Computed values

crystal  space group  case  experimental value  functional  average volume per atom [Å3/atom]
cubic V  Im3̄m, No. 229  -  volume 13.72 Å³/atom (diffraction)  r2SCAN  13.3
fcc La  Fm-3m  -  volume 37.30 Å³/atom (diffraction)  AM05  35.1
WC-type MoC  -  [112̄0] axis strained uniaxially by -1.5%  -  PBEsol  10.1
fluorite SiO₂  -  -  SiO2 (P3221): volume 12.56 Å³/atom (diffraction)  LDA  7.7